First-principles data

Within GGA-PBEsol, B1 HfN (P = 4 GPa) is found to have an atomic volume of 11.2 Å³/atom. Experiment gives HfN (Fm-3m) at ambient pressure a volume of 11.53 Å³/atom (diffraction).